r2SCAN run on CaTaO2N in Pna21 finished: atomic volume = 12 Å3/atom
r2SCAN run on CaMn2Ge2 in I4/mmm finished: atomic volume = 19 Å3/atom; vs observed: volume = 18.92 Å³/atom (diffraction)
r2SCAN run on Cu2HgSiS4 in Pmn21 finished: shallow-donor binding energy in the hydrogenic effective-mass approximation = 20.0 meV, donor Bohr radius = 29.2 Å, static dielectric constant for point-charge screening = 12.4
r²SCAN+rVV10 run on Sn24Ge7WTe32 in R3m, rhombohedral finished: elastic shear modulus = 20 GPa, E-modulus = 52 GPa
HSE06 run on PrHfSbO6 in P312, trigonal (remark: 4f levels left out) finished: calculated minimum direct energy gap = 5.33 eV, calculated band-gap energy (incl. SOC) = 5.17 eV
r²SCAN+rVV10 run on stannite CuZn2GaS4 finished: calculated minimum direct energy gap = 1.76 eV
r²SCANh run on Sr8Pt8Te7SeO48 in P312, trigonal finished: atomic volume = 14 Å3/atom
r2SCAN run on titanium aluminum nitride Ti4AlN2 in Cmcm, orthorhombic, (023) surface plane finished: E_surf = 2.1 J/m2
r²SCAN+U run on cobalt vanadium oxide CoV3O8 in Iba2, orthorhombic finished: elastic shear modulus = 48 GPa, E-modulus = 126 GPa
r²SCAN+rVV10 run on calcium tellurate in Pbcn, orthorhombic finished: ΔEf = -2.0 eV/atom
r2SCAN run on C40 tantalum disilicide in P6_422, hexagonal, dilute Mn dopant finished: enthalpy of solution of Mn = 0.21 eV, enthalpy of solution of Mn at saturation = 0.92 eV, change in crystal volume on incorporating a single manganese impurity = -4.7 Å^3
r2SCAN run on CoIn8 in P-62m, (11-20) surface finished: E_surf = 0.6 J/m2
r2SCAN run on MgAu2 intermetallic in Cmcm, orthorhombic finished: atomic volume = 17 Å3/atom
r2SCAN run on Ti35Ta intermetallic in P-6m2, hexagonal finished: ΔEf = 0.0 eV/atom
r2SCAN run on Ba2Sr6Ni intermetallic in Fm-3m, cubic finished: ρ = 3.05 g cm⁻³, decomposition energy ΔEd (compound minus competing phases) = 29 meV per atom, atomisation energy per atom = 2.16 eV/atom, density of states at the Fermi level = 0.69 per eV per atom
r2SCAN run on lead zirconium titanium oxide Pb3ZrTi2O9 in Pmm2, orthorhombic, (001) surface plane finished: E_surf = 0.7 J/m2
r²SCAN+rVV10 run on CdAsP in I212121 finished: ρ = 5.17 g cm⁻³, decomposition energy ΔEd (compound minus competing phases) = 24 meV per atom, atomisation energy per atom = 2.78 eV/atom
r²SCAN+rVV10 run on rubidium lanthanum tungstate in C2/m, monoclinic finished: ΔEf = -2.8 eV/atom
r2SCAN run on niobium gallium carbide Nb4GaC2 in Cmcm, orthorhombic, dilute Cr dopant finished: enthalpy of solution of Cr = 0.78 eV, enthalpy of solution of Cr at saturation = 0.78 eV, change in crystal volume on incorporating a single chromium impurity = -4.3 Å^3
r2SCAN run on chromium dinitride in P6_3/mmc, hexagonal finished: ρ = 5.69 g cm⁻³, decomposition energy ΔEd (compound minus competing phases) = 235 meV per atom, atomisation energy per atom = 4.70 eV/atom
r2SCAN run on AgAlGeSe4 in I-4 finished: optical dielectric constant calculated with r2SCAN = 6.98
r2SCAN run on niobium platinum silicide NbPtSi in Pnma, orthorhombic, helium at an interstitial site finished: single-atom helium binding energy in the host = -4.03 eV, change in cell volume induced by one extra helium atom = 7.0 Å^3, net cell magnetic moment change ΔM for one added He atom = 0.00 Bohr magnetons
r2SCAN run on Mg2GeN2 in P4_2/mbc, tetragonal finished: ρ = 4.19 g cm⁻³, decomposition energy ΔEd (compound minus competing phases) = 125 meV per atom, atomisation energy per atom = 4.01 eV/atom, density of states at the Fermi level = 0.03 per eV per atom
LDA run on titanium gallium oxide Ti3GaO in Cmcm, orthorhombic finished: ρ = 5.96 g cm⁻³, decomposition energy ΔEd (compound minus competing phases) = -33 meV per atom, density of states at the Fermi level = 0.63 per eV per atom